palmierite-type O8Sr3V2 | r2SCAN+D3(BJ)-ATM | computed widest gap near the Fermi level 4.114 eV | computed gap between filled and empty levels 4.114 eV; vs experimental value: optical gap = 3.75 eV (powder, diffuse reflectance edge)
Mg3Nb6O11 in P-3m1, trigonal | HSE06 | computed widest gap near the Fermi level 1.234 eV | computed gap between filled and empty levels 1.234 eV
NaAuI4O12 in P1, Si substituting for I (site 2 of 4), 1 in 8 | HSE06 | computed widest gap near the Fermi level 1.652 eV | computed gap between filled and empty levels 1.652 eV | net spin moment of the cell 1 μB | largest spin moment on one atom 0.273 μB; vs experimental value: undoped NaAuI4O12 (P1): band gap = 2.6 eV
CrCs2F6Na in Fm-3m, cubic, neutral V_Cs, supercell of 40 atoms | r2SCAN+rVV10 | computed widest gap near the Fermi level 3.361 eV | computed gap between filled and empty levels 0.000 eV
AgAl3As2Te2 in P-4m2, Cu substituting for Ag, 1 in 4 | HSE12s | computed widest gap near the Fermi level 1.535 eV | computed gap between filled and empty levels 1.535 eV
ordered HfSe1.5Te0.5 in Cm, monoclinic | HSE06+D3(BJ) | computed widest gap near the Fermi level 0.488 eV | computed gap between filled and empty levels 0.488 eV
NaSrRhF6 in P312 | r2SCAN | computed widest gap near the Fermi level 2.732 eV | computed gap between filled and empty levels 2.732 eV
S6TiZr2 in P-3m1, trigonal, neutral V_S (site 1 of 3), supercell of 36 atoms | HSE06+D3(BJ) (remark: doubtful) | computed widest gap near the Fermi level 0.670 eV
Rb2SeCl6 in Fm-3m | HSE06 | computed widest gap near the Fermi level 3.290 eV | computed gap between filled and empty levels 3.290 eV
Br5Cs2ITi in I4mm, tetragonal, neutral V_Ti, supercell of 36 atoms | SCAN0 | computed widest gap near the Fermi level 2.933 eV | computed gap between filled and empty levels 2.933 eV
NbO5Ta in C2/m, monoclinic | HSE06 | computed widest gap near the Fermi level 3.152 eV | computed gap between filled and empty levels 3.152 eV
chalcopyrite BCuSe2, Ru_Cu, 1/8 substitution | DD-r2SCANH (remark: doubtful) | computed widest gap near the Fermi level 0.330 eV | net spin moment of the cell 1 μB | largest spin moment on one atom 0.686 μB
HgZn5S4Se2 in P1 | r2SCAN | computed widest gap near the Fermi level 1.363 eV | computed gap between filled and empty levels 1.363 eV
ordered In0.75Ga0.25P in I2_12_12_1, orthorhombic, Sn_In (site 3 of 3), 1/12 substitution | PBEsol | computed widest gap near the Fermi level 0.602 eV | computed gap between filled and empty levels 0.000 eV; vs experimental value: In0.75Ga0.25P (P63mc): band gap = 1.6 eV (nanostructure, 10 K, photoluminescence assigned to band-to-band emission)
InNbO4 in P2/c, Ge substituting for In, 1 in 4 | HSE06 | computed widest gap near the Fermi level 3.816 eV | computed gap between filled and empty levels 0.000 eV
scheelite GeHfO4 | RS-DDH | computed widest gap near the Fermi level 6.781 eV | computed gap between filled and empty levels 6.781 eV